First-principles data

LDA (VWN) run on orthorhombic ZrO2 (Pca2_1), under 7.5 GPa finished: theoretical smallest direct gap = 3.946 eV [lab value: ZrO2 (monoclinic, P21/c) at ambient pressure: smallest direct gap 5.3 eV (electron energy loss spectroscopy)]